| Compound | Space group | Case | experimental value | Theory | Remark | Result |
|---|---|---|---|---|---|---|
| Cu2Au3Sn | Cmmm | - | - | PBEsol | - | a-axis lattice constant 4.154 Å; b-axis length 12.23 Å; c-axis lattice parameter 3.801 Å; crystallographic density D_x 14.39 g cm⁻³; average nearest-neighbor distance ⟨d_NN⟩ 2.729 Å |
| TiCu4 | I4/m | +4.5% biaxial strain in the (001) plane | unstrained TiCu4 (α, D1a, MoNi4 type, I4/m): a = 5.84, c = 3.62 Å | r²SCAN | - | a-axis lattice constant 6.066 Å; c-axis lattice parameter 3.404 Å; crystallographic density D_x 8.010 g cm⁻³; average nearest-neighbor distance ⟨d_NN⟩ 2.548 Å; shortest Ti–X distance (X in the first shell) 2.591 Å; maximum distance from Ti to its first-shell neighbors 2.675 Å |
| RhCu7 | P-6m2 | 10 GPa | - | r²SCAN | - | a-axis lattice constant 3.990 Å; c-axis lattice parameter 7.131 Å; crystallographic density D_x 9.253 g cm⁻³; average nearest-neighbor distance ⟨d_NN⟩ 2.313 Å; shortest Cu–X distance (X in the first shell) 2.303 Å; maximum distance from Cu to its first-shell neighbors 2.609 Å |
| Bi2YInO6 | Pc | +1.2% biaxial strain in the (001) plane | - | r²SCAN | - | a-axis lattice constant 5.770 Å; b-axis length 6.162 Å; c-axis lattice parameter 10.10 Å; crystallographic density D_x 7.986 g cm⁻³; average nearest-neighbor distance ⟨d_NN⟩ 2.198 Å; shortest In–X distance (X in the first shell) 2.147 Å |
| In4Se3S2 | C2/m | - | - | r²SCAN | - | a-axis lattice constant 13.40 Å; b-axis length 3.955 Å; c-axis lattice parameter 9.833 Å; crystallographic density D_x 5.649 g cm⁻³; average nearest-neighbor distance ⟨d_NN⟩ 2.718 Å; ∠(a, c) of the conventional cell 120.9 degrees |
| YWO4 | Cmmm | - | - | r²SCAN | - | a-axis lattice constant 6.807 Å; b-axis length 6.952 Å; c-axis lattice parameter 3.305 Å; crystallographic density D_x 7.151 g cm⁻³; average nearest-neighbor distance ⟨d_NN⟩ 2.004 Å; shortest W–X distance (X in the first shell) 1.895 Å |
| copper metasilicate | Pmma | -0.8% biaxial strain parallel to (001) | CuSiO3 (orthorhombic, CuGeO3 type, Pmma): a = 8.774, b = 2.833, c = 4.636 Å (powder, standard setting, X-ray diffraction, on the paper's own axes) | r²SCAN+D3(BJ) | not the ground state | a-axis lattice constant 8.542 Å; b-axis length 2.809 Å; c-axis lattice parameter 4.644 Å; crystallographic density D_x 4.161 g cm⁻³; average nearest-neighbor distance ⟨d_NN⟩ 1.683 Å; shortest Si–X distance (X in the first shell) 1.616 Å |
| BaAuCdGe2 | I-4m2 | - | - | r²SCAN | - | a-axis lattice constant 4.620 Å; c-axis lattice parameter 11.09 Å; crystallographic density D_x 8.309 g cm⁻³; average nearest-neighbor distance ⟨d_NN⟩ 2.826 Å |